DFT results

Calculations on zinc blende AlP (-1.6% strain applied along the [110] axis) with GGA-PBEsol yield a ρ of 2.374 g/cm^3, a mean nearest-neighbor separation of 2.357 Å, a shortest Al–neighbor distance in the first coordination shell of 2.357 Å, a distance from Al to its farthest first-shell neighbor of 2.366 Å and a mean transverse normal strain of 0.418 %. Experiment gives unstrained AlP (F-43m) a density of 2.42 g/cm³.

With GGA-PBEsol, we obtain for CO2 (Fm-3m) a ρ of 3.373 g/cm^3, a mean nearest-neighbor separation of 1.916 Å, a cell parameter a of 4.425 Å and a minimum distance from C to any other atom of 1.916 Å. In the lab, CO2 (solid, Pa-3) shows a density of 1522 kg/m³ (213 K).

Calculations on BaPd2P2 (P4/mmm) with GGA-PBEsol yield a ρ of 6.876 g/cm^3, a mean nearest-neighbor separation of 2.616 Å, a cell parameter a of 4.223 Å, a lattice parameter c of 5.581 Å and an average distance from the P site to its 6 nearest neighbors of 2.552 Å. In the lab, it shows a = 4.256, c = 5.647 Å (CeMg2Si2 type, powder).

Calculations on RuNiSi4 (R-3m) with GGA-PBEsol yield a ρ of 5.416 g/cm^3, a mean nearest-neighbor separation of 2.352 Å, a cell parameter a of 3.862 Å, a lattice parameter c of 19.38 Å and an average distance from the Ru site to its 8 nearest neighbors of 2.416 Å.

With GGA-PBE, we obtain for KYS2 (R-3m) a ρ of 3.047 g/cm^3, a mean nearest-neighbor separation of 2.880 Å, a cell parameter a of 4.051 Å, a lattice parameter c of 22.09 Å and an average distance from the Y site to its 6 nearest neighbors of 2.770 Å. When it is measured, a = 4.022, c = 21.856 Å (NaFeO2 type).

With GGA-PBEsol, we obtain for NaCl-type SnSb a ρ of 7.073 g/cm^3, a mean nearest-neighbor separation of 3.045 Å, a cell parameter a of 6.090 Å and an average distance from the Sb site to its 6 nearest neighbors of 3.045 Å. In the lab, SnSb (Fm-3m) shows a density of 6.94 g/cm³ (B1) and a = 6.142 Å (cubic B1).

With GGA-PBEsol, we obtain for TaHf2Si3C6 (P3m1) a ρ of 7.601 g/cm^3, a mean nearest-neighbor separation of 1.973 Å, a cell parameter a of 3.258 Å, a lattice parameter c of 16.50 Å and an average distance from the Hf site to its 4 nearest neighbors of 2.114 Å.

Calculations on Sr2CeWS6 (P4/mmm) with GGA-PBEsol yield a ρ of 4.709 g/cm^3, a mean nearest-neighbor separation of 2.633 Å, a cell parameter a of 4.958 Å, a lattice parameter c of 9.919 Å and an average distance from the Sr site to its 12 nearest neighbors of 3.507 Å.

With GGA-PBE, we obtain for rock-salt SrS (Fm-3m) a ρ of 3.567 g/cm^3, a mean nearest-neighbor separation of 3.032 Å, a cell parameter a of 6.063 Å and an average distance from the S site to its 6 nearest neighbors of 3.032 Å. In the lab, it shows a density of 3.7 g/cm³ (NaCl type) and a = 6.02 Å (298 K).

With GGA-PBE, we obtain for TiW2NbO8 (Cmm2) a ρ of 7.721 g/cm^3, a mean nearest-neighbor separation of 1.972 Å, a cell parameter a of 6.814 Å, a lattice parameter b of 6.933 Å, a lattice parameter c of 5.794 Å and an average distance from the W site to its 6 nearest neighbors of 2.008 Å.

With GGA-PBEsol, we obtain for Sc3Y2N5 (I4/mmm) a ρ of 5.070 g/cm^3, a mean nearest-neighbor separation of 2.259 Å, a cell parameter a of 3.292 Å, a lattice parameter c of 23.14 Å and an average distance from the Y site to its 6 nearest neighbors of 2.338 Å.

Calculations on Ba2YbRuO6 (Fm-3m) with GGA-PBEsol yield a ρ of 7.641 g/cm^3, a mean nearest-neighbor separation of 2.168 Å, a cell parameter a of 8.245 Å and an average distance from the Yb site to its 6 nearest neighbors of 2.169 Å. When Ba2YbRuO6 (Fm-3m) is measured, a = 8.275 Å (100 K, neutron powder diffraction).

Calculations on Ba2TiSnO6 (Fm-3m) (-0.8% biaxial strain in the (001) plane) with GGA-PBEsol yield a ρ of 6.800 g/cm^3, a mean nearest-neighbor separation of 2.148 Å, a shortest Ti–neighbor distance in the first coordination shell of 1.955 Å, a distance from Ti to its farthest first-shell neighbor of 1.983 Å and an ε_⊥ (normal to the (001) plane) of 0.551 %.

Calculations on LuYO3 (P3m1) with GGA-PBEsol yield a ρ of 8.148 g/cm^3, a mean nearest-neighbor separation of 2.223 Å, a cell parameter a of 3.583 Å, a lattice parameter c of 5.717 Å and an average distance from the Lu site to its 7 nearest neighbors of 2.311 Å.

Calculations on NbMnN (I-4m2) with GGA-PBE yield a ρ of 7.237 g/cm^3, a mean nearest-neighbor separation of 2.032 Å, a cell parameter a of 4.230 Å, a lattice parameter c of 8.300 Å and an average distance from the Nb site to its 3 nearest neighbors of 2.079 Å.

Calculations on NbRu (Cmmm) with GGA-PBEsol yield a ρ of 10.45 g/cm^3, a mean nearest-neighbor separation of 2.640 Å, a cell parameter a of 3.256 Å, a lattice parameter b of 4.555 Å, a lattice parameter c of 4.157 Å and a minimum distance from Ru to any other atom of 2.640 Å.

With GGA-PBE, we obtain for MgZnF4 (I41/amd) a ρ of 4.298 g/cm^3, a mean nearest-neighbor separation of 2.175 Å, a cell parameter a of 5.041 Å, a lattice parameter c of 10.08 Å and an average distance from the Mg site to its 8 nearest neighbors of 2.171 Å.

Calculations on CuBiS3 (R-3c) (at 6 GPa) with GGA-PBEsol yield a ρ of 6.835 g/cm^3, a mean nearest-neighbor separation of 2.270 Å and an average first-shell bond length around the S site of 2.143 Å.

Calculations on Cs2LiMnF6 (Fm-3m) with GGA-PBEsol yield a ρ of 4.799 g/cm^3, a mean nearest-neighbor separation of 2.202 Å, a cell parameter a of 8.487 Å and an average distance from the Cs site to its 12 nearest neighbors of 3.005 Å.

With GGA-PBEsol, we obtain for In (Pm-3m) a ρ of 6.931 g/cm^3, a mean nearest-neighbor separation of 3.019 Å, a cell parameter a of 3.019 Å and an average distance from the In site to its 6 nearest neighbors of 3.019 Å. Measurements on In (A6, I4/mmm) find a density of 7.31 g/cm³ (298 K).

With GGA-PBEsol, we obtain for SiSn (Fmmm) a ρ of 4.331 g/cm^3, a mean nearest-neighbor separation of 2.514 Å, a cell parameter a of 4.160 Å, a lattice parameter b of 9.899 Å, a lattice parameter c of 10.93 Å and an average distance from the Sn site to its 4 nearest neighbors of 2.682 Å.

With GGA-PBE, we obtain for NbN (P63mc) a ρ of 6.704 g/cm^3, a mean nearest-neighbor separation of 1.984 Å, a cell parameter a of 3.189 Å, a lattice parameter c of 6.013 Å and a minimum distance from Nb to any other atom of 1.984 Å. Experiment gives NbN (NaCl type, Fm-3m) a density of 8.4 g/cm³.

Calculations on rutile GeO2 (P42/mnm) with r²SCAN yield a ρ of 6.197 g/cm^3, a mean nearest-neighbor separation of 1.881 Å, a cell parameter a of 4.414 Å, a lattice parameter c of 2.878 Å and a minimum distance from Ge to any other atom of 1.881 Å. Measurements on it find a density of 6.28 g/cm³ (rutile, 298 K) and a = 4.395, c = 2.86 Å (X-ray diffraction).

Calculations on Ca3Hg2 (P4/mbm) with GGA-PBE yield a ρ of 5.607 g/cm^3, a mean nearest-neighbor separation of 3.249 Å, a cell parameter a of 8.623 Å, a lattice parameter c of 4.154 Å and an average first-shell bond length around the Ca site of 3.289 Å. Experiment gives it a = 8.476, c = 4.197 Å (U3Si2 type).